Computed values

- Hf2TiC3 in I4/mmm: GGA-PBEsol lowest q = 0 optical phonon frequency ν_opt (minus sign if imaginary) 137.0 1/cm
- Nb₂Se₃ in P2₁/m, no. 11: r2SCAN+D3(BJ)-ATM mean atomic volume 20.3 Å³/atom; vs lab value: volume 20.02 Å³/atom (diffraction)
- Ti₃HfSi₈ in C222, no. 21, zirconium at the titanium position (site 2 of 2), 1 in 6: GGA-PBE mean density of states in a window of roughly ±0.4 eV centred on E_F 0.330 states/eV per atom
- Sn₂Sb₂Se₅(010) surface in Cm, no. 8, 5.9 Å film: r²SCAN (remark: doubtful: it includes the strain energy of another functional's geometry) γ_surf 0.07 J m-2
- InS in P6₃/mmc, no. 194, isolated sheet, 2 layers: HSE CBM depth below vacuum 4.30 eV
- WMoPt2 in Pmm2, Pb substituting for Mo, 1 in 8: r²SCAN substitution energy E_sub 2.43 eV
- Ti, (10-10) film, about 13 Å thick, with Al for the outermost Ti: GGA-PBE work function φ 4.59 eV
- TiZrO₄(100) surface in Pmn2₁, no. 31, 3.9 Å film: MACE-MPA-0+D3(BJ) (machine-learned potential) γ_surf 0.55 J m-2
- CoNi3Si8 in P4/mmm, Al substituting for Ni (site 1 of 2), 1 in 12: GGA-PBE substitution energy E_sub 2.67 eV
- CaHBr in P4/nmm, no. 129, isolated sheet, 1 layer: PBEsol+D3(BJ) valence band maximum below the vacuum level 6.97 eV
- Mo₂W in C2/m, no. 12, lead at the molybdenum position (next to 4 Mo and 4 W), 25% Pb: MS2 mean density of states in a window of roughly ±0.4 eV centred on E_F 0.599 states/eV per atom
- TiPBr in P3m1, no. 156, isolated sheet, 5 layers: rVV10 (remark: doubtful: the smearing may have much effect on the result) valence band maximum below the vacuum level 4.37 eV
- Sn₄NbTaSe₁₂, isolated sheet: GGA-PBEsol mean density of states in a window of roughly ±0.4 eV centred on E_F 0.286 states/eV per atom, mixing energy relative to isostructural NbSn₂Se₆ and TaSn₂Se₆ sheets -0.626 meV/atom
- PtSnS₄ in P3m1, no. 156, indium at the tin position (site 1 of 2), 1 in 6: MACE-MPA-0+D3(BJ) (machine-learned potential) substitution energy E_sub 0.46 eV
- ZrHfO₄ in I4₁/a, no. 88: vdW-DF-C09 theoretical minimum direct energy gap 4.216 eV
- wurtzite MgTe(101̄0) surface, 8.0 Å film: GGA-PBEsol (remark: doubtful: it includes the strain energy of another functional's geometry) γ_surf 0.37 J m-2
- NaSb in P2₁/c, no. 14: GGA-PBE formation enthalpy -0.33 eV/atom; vs lab value: formation enthalpy -66.2 kJ/mol
- CrFeB4 in P-6m2, neutral Cr-on-Fe antisite, 24-atom cell, from the pure elements: LDA (remark: doubtful: it includes the strain energy of another functional's geometry) defect formation enthalpy ΔH_f -0.06 eV
- WMoSi4 in C2/m, (100) surface, 3.9 Å film: GGA-PBEsol nearest-neighbor distance averaged over all atoms 2.495 Å, extent of the slab's atomic coordinates along the surface normal 2.455 Å, shortest interatomic contact 2.456 Å
- FeLiAs(100) surface in P4/nmm, no. 129, 5.7 Å film: GGA-PBE (remark: doubtful) mean density of states in a window of roughly ±0.2 eV centred on E_F 0.802 states/eV per atom
- WMoN2 in Imm2, (100) surface, 5.7 Å film: GGA-PBE γ_surf 1.75 J m-2
- PtCoSi₄ in R3̄m, no. 166: GGA-PBE lowest q = 0 optical phonon frequency ν_opt (minus sign if imaginary) 81.64 1/cm
- GaCu₂AlO₄ in P3̄m1, no. 164, indium at the gallium position, 1 in 4: GGA-PBEsol unit cell dimension a 2.955 Å, lattice constant c 11.39 Å, avg. dopant–NN distance (6 neighbors) 2.109 Å, relative variation of the volume per atom 3.242 %
- Cs₂TeCl₆ in Fm3̄m, no. 225: LDA unit cell dimension a 10.08 Å, theoretical density 3.928 g/cm³, nearest-neighbor distance averaged over all atoms 2.768 Å, shortest interatomic contact 2.540 Å; vs lab value: a = 10.47 Å (K2PtCl6 type (J1_1)), density 3.49 g/cm³ (K2PtCl6 type, 298 K, pycnometry in toluene)
- CsCl-type OsZr, cobalt at the osmium position, 25% Co: GGA-PBE unit cell dimension a 3.268 Å, avg. dopant–NN distance (8 neighbors) 2.831 Å, relative variation of the volume per atom -1.228 %
- body-centered cubic Mo(001) surface, 11.1 Å film: GGA-PBE mean density of states in a window of roughly ±0.2 eV centred on E_F 0.997 states/eV per atom
- B2 FeCo in Pm3̄m, no. 221, ruthenium at the cobalt position, 6.25% Ru: GGA-PBE unit cell dimension a 2.852 Å, avg. dopant–NN distance (8 neighbors) 2.514 Å, relative variation of the volume per atom 1.097 %
- Zr₅C₂N₃ in R3̄m, no. 166: PET-OMat-S (machine-learned potential) Voigt–Reuss–Hill shear modulus 144.5 GPa, Hill-averaged Young's modulus 358.3 GPa, elastic stiffness coefficient c11 419.1 GPa, elastic stiffness coefficient c12 130.0 GPa, elastic stiffness coefficient c13 141.8 GPa, elastic stiffness coefficient c33 397.6 GPa
- Al₈Cu₄Y in Immm, no. 71, neutral vacant aluminum site (10-fold site), 26-atom cell, from the pure elements: GGA-PBE (remark: doubtful: it includes the strain energy of another functional's geometry) defect formation enthalpy ΔH_f 0.46 eV
- GaSe, As substituting for Se in a sheet, 12.5% As: GGA-PBE z_max − z_min of the atomic positions 4.762 Å, avg. dopant–NN distance (3 neighbors) 2.439 Å, relative variation of the area per atom 2.417 %
- Ge in P63/mmc, (10-10) surface, 10.3 Å film: SCAN (remark: doubtful: the cells may differ in a second way, such as a distortion that only some of them made, so their differences needn't come from the stated change) work function φ 4.29 eV; vs lab value: Ge (Fd-3m): work function 4.5 eV (contact potential)
- Zr₂Si in I4/mcm, no. 140, arsenic at the silicon position, 1 in 8: PET-OMAD-S (machine-learned potential) substitution energy E_sub -0.47 eV